Crystal & Space group & Case & Theory & Remark & Result & experimental value \\
\hline
Ru$_{2}$MoNb$_{3}$ & - & thin (010)-oriented layer, ~13 Å thick ({110} of the parent cubic lattice), outermost Ru replaced by Ir & BLYP & - & work function φ 3.73 eV & - \\
NiTiSrAs$_{2}$ & I$\bar{4}$m2, no. 119 & - & HSE06 & doubtful & calculated direct band gap 0.602 eV & - \\
rock-salt ScSe & Fm$\bar{3}$m, no. 225 & N$_{\mathrm{Se}}$ center, 1/16 substitution & SOGGA11 & - & density of electronic states g(E) within roughly 0.4 eV on either side of the Fermi level 0.606 states/eV per atom & - \\
Al2GeS & I-42d & (110) surface, 7.9 Å film & r²SCAN & - & average nearest-neighbor distance 2.374 angstrom; separation of the film's two opposite outermost atomic planes 6.782 angstrom; min. internuclear distance 2.321 angstrom & - \\
Zr$_{2}$Hf$_{2}$C$_{3}$ (001) surface & P$\bar{1}$, no. 2 & thickness t = 16.8 Å & MACE-MPA-0 (machine-learned potential) & - & surface energy 1.79 J/m2 & - \\
BiRh$_{2}$La$_{2}$ (100) surface & P4/mbm, no. 127 & thickness t = 11.5 Å & HSE06 & doubtful: it includes the strain energy of another functional's geometry & surface energy 0.98 J/m2 & - \\
CaPt2AlGe & P4/nmm & neutral Al vacancy, 30-atom cell, from the pure elements & PBEsol & - & defect formation energy 2.49 eV & - \\
NaLa2RuO6 & P21/c & - & optB88-vdW & not the ground state & largest local spin magnetic moment μ$_{spin}$ 1.848 μB & ordered moment 1.87 μB (for Ru, at 4 K, by neutron diffraction, on a powder) \\
K$_3$TiNb$_2$O$_9$ & P$\bar{3}$m1, #164 & neutral native oxygen interstitial (O$_{\mathrm{i}}$), 30-atom supercell, elemental reference states & r2SCAN+D3(BJ) & - & defect formation energy 0.67 eV & - \\
ordered Zr$_{0.5}$Ti$_{0.5}$N (001) surface & I4$_{1}$/amd, no. 141 & thickness t = 10.9 Å & r²SCAN & - & average nearest-neighbor distance 2.148 angstrom; separation of the film's two opposite outermost atomic planes 8.962 angstrom; min. internuclear distance 2.007 angstrom & - \\
GdAg2 & I4/mmm & La substituting for Gd, 1 in 9 & r²SCAN & - & substitutional energy 0.15 eV & - \\
W$_{3}$TaS$_{4}$Se$_{4}$ & Pm, no. 6 & Nb$_{\mathrm{W}}$ center (site 3 of 3), 1/6 substitution & rVV10 & - & density of electronic states g(E) within roughly 0.4 eV on either side of the Fermi level 0.457 states/eV per atom & - \\
La2Zr2BiSb & Fmm2 & - & HSE06 & - & density of electronic states g(E) within roughly 0.4 eV on either side of the Fermi level 0.979 states/eV per atom & - \\
Au$_{6}$PdBa$_{2}$Si (11$\bar{2}$0) surface & R$\bar{3}$m, no. 166 & thickness t = 9.9 Å & BEEF-vdW & - & density of electronic states g(E) within roughly 0.2 eV on either side of the Fermi level 0.270 states/eV per atom & - \\
Pd$_{6}$Ge$_{2}$S & P$\bar{6}$2m, no. 189 & - & r²SCAN & - & density of electronic states g(E) within roughly 0.4 eV on either side of the Fermi level 0.357 states/eV per atom & - \\
RuMgCa$_{2}$O$_{6}$ & C2/m, no. 12 & neutral Mg$_{\mathrm{Ru}}$ center, 40-atom supercell, elemental reference states & r²SCAN & - & defect formation energy 2.29 eV & - \\
RhInF$_{6}$ & C2/m, no. 12 & - & LDA & - & calculated band gap E$_{g}$ 1.36 eV & - \\
Ag$_{4}$PtNb & P2/m, no. 10 & - & HSE06 & - & calculated band gap E$_{g}$ 0.00 eV & - \\
Zr4Co7Ge6 & Im-3m & neutral Ge-on-Co antisite (6-fold site), 34-atom cell, from the pure elements & r2SCAN+rVV10 & - & defect formation energy 3.35 eV & - \\
Al$_{11}$Cu$_{5}$ & P4mm, no. 99 & Cd$_{\mathrm{Al}}$ center (site 7 of 7), x_Cd = 9.09% & r2SCAN+rVV10 & - & density of electronic states g(E) within roughly 0.4 eV on either side of the Fermi level 0.330 states/eV per atom & - \\
V$_{2}$HfP (100) surface & Cmcm, no. 63 & thickness t = 5.0 Å & PBEsol & - & density of electronic states g(E) within roughly 0.2 eV on either side of the Fermi level 1.132 states/eV per atom & - \\
HgCdMgTe$_{3}$ (010) surface & Cm, no. 8 & thickness t = 4.6 Å & HSEsol & - & calculated band gap E$_{g}$ 2.67 eV & - \\
Pt$_{2}$WMg & P4/mmm, no. 123 & neutral V$_{\mathrm{Mg}}$ center, 32-atom supercell & HSE06 & - & density of electronic states g(E) within roughly 0.4 eV on either side of the Fermi level 0.378 states/eV per atom & - \\
AgTlI2 & I4/mcm & (100) surface, 4.1 Å film & PBEsol & - & surface energy 0.14 J/m2 & - \\